{"formula": "CsCuSnBr6", "sg": "P1", "xc": "r²SCAN+rVV10", "formation energy [eV per atom]": -0.96}
{"formula": "CaTl2XeSe2", "sg": "R-3m, #166", "xc": "r²SCAN+rVV10", "calculated density [g/cm^3]": 5.78, "energy relative to competing phases [meV per atom]": 38, "crystal binding energy relative to isolated atoms [eV per atom]": 3.03}
{"formula": "ZrSi2-type LuGe2", "xc": "r2SCAN meta-GGA", "magnetic moment [μ_B/atom]": 0.00}
{"formula": "L12 ScPt3", "sg": "Pm-3m", "xc": "r²SCAN+rVV10", "formation energy [eV per atom]": -1.12, "experimental value": "formation enthalpy = -380 kJ/mol"}
{"formula": "K2SrBr4", "sg": "I-42d", "xc": "r2SCAN meta-GGA", "magnetic moment [μ_B/atom]": 0.00}
{"formula": "La2GeI2", "sg": "R-3m, #166", "xc": "vdW-DF3-opt2", "formation energy [eV per atom]": -1.30}
{"formula": "BeTaB", "sg": "P63/mmc, #194", "xc": "r2SCAN meta-GGA", "formation energy [eV per atom]": -0.71}
{"formula": "AlGa2Zr", "sg": "I4/mmm, #139", "xc": "r2SCAN meta-GGA", "volume per atom [Å3/atom]": 17.0}